{"formula": "S3 Si1 Zn1", "sg": "Cc", "xc": "PBE", "calculated lowest direct band-gap energy E_dir [eV]": 2.599}
{"formula": "Li1 Nb1 S3 (11-20)", "sg": "R3c", "case": "slab thickness = 6.3 Å", "xc": "HSE06@PBE", "calculated lowest direct band-gap energy E_dir [eV]": 2.274}
{"formula": "yttrium oxide (0001)", "sg": "R-3c", "case": "slab thickness = 10.0 Å", "xc": "HSE06@PBE", "calculated lowest direct band-gap energy E_dir [eV]": 3.972, "experiment": "bulk Y2O3 (Ia-3): band gap = 5.6 eV (approximate value)"}
{"formula": "HgZnSSe", "sg": "R3m", "case": "(11-20) surface, 4.1 Å film", "xc": "HSE06@PBE", "calculated lowest direct band-gap energy E_dir [eV]": 2.660}
{"formula": "ordered Cs0.5Rb0.5CuO2 (010)", "sg": "Amm2", "case": "slab thickness = 5.1 Å", "xc": "PBEsol", "remark": "doubtful", "calculated lowest direct band-gap energy E_dir [eV]": 1.199}
{"formula": "ordered GaP0.5As0.5 (100)", "sg": "Pmn21", "case": "slab thickness = 7.9 Å", "xc": "r²SCAN", "calculated lowest direct band-gap energy E_dir [eV]": 1.449, "experiment": "GaP0.5As0.5 (alloy, F-43m): smallest direct gap = 2.04 eV (polycrystal, 1e+17 carriers per cm³, 300 K, electroreflectance)"}
{"formula": "CuTaS3", "sg": "Pnma", "case": "(001) surface, 5.8 Å film", "xc": "HSE06", "calculated lowest direct band-gap energy E_dir [eV]": 1.294, "experiment": "bulk CuTaS3 (Pnma): band gap = 1.24 eV (photoluminescence)"}
{"formula": "Al2 N4 Sc1 Y1", "sg": "R-3m", "xc": "PBEsol", "calculated lowest direct band-gap energy E_dir [eV]": 1.487}
{"formula": "TaNbO5", "sg": "Cm", "case": "(010) surface, 9.6 Å film", "xc": "HSE06", "calculated lowest direct band-gap energy E_dir [eV]": 3.640}
{"formula": "carbon (10-11)", "sg": "R-3", "case": "slab thickness 10.3 Å, H-passivated", "xc": "HSE06@PBE", "calculated lowest direct band-gap energy E_dir [eV]": 5.059, "experiment": "bulk C (diamond): smallest direct gap = 7.3 eV (E0' transition)"}
{"formula": "3R-MoSSe", "sg": "R3m", "case": "sheet, 1 layer", "xc": "PBE+D3(BJ)", "calculated lowest direct band-gap energy E_dir [eV]": 1.660}
{"formula": "InGaN2", "sg": "Cm", "xc": "PBE0@PBE", "calculated lowest direct band-gap energy E_dir [eV]": 2.095, "experiment": "In0.5Ga0.5N (alloy, wurtzite, P63mc): band gap = 1.75 eV (film, 295 K, optical absorption)"}
{"formula": "S8 Sn1 Ti2 Zr1", "sg": "P2", "case": "isolated sheet, layer number N = 1", "xc": "LDA", "remark": "doubtful: the gap is so narrow that the bands may be crossed or inverted", "calculated lowest direct band-gap energy E_dir [eV]": 0.380}
{"formula": "I2 K1 Tl1", "sg": "P4/mmm", "xc": "PBE", "calculated lowest direct band-gap energy E_dir [eV]": 2.907}
{"formula": "CoSbO4", "sg": "Imma", "case": "(110) surface, 6.3 Å film", "xc": "HSE03", "calculated lowest direct band-gap energy E_dir [eV]": 2.771}
{"formula": "S1 Se1 W1", "sg": "Cm", "case": "isolated sheet, 2L", "xc": "HSE06@PBE", "calculated lowest direct band-gap energy E_dir [eV]": 2.039, "experiment": "S1 Se1 W1 (alloy, P63/mmc): optical gap = 1.77 eV (1 layer, micro-photoluminescence peak)"}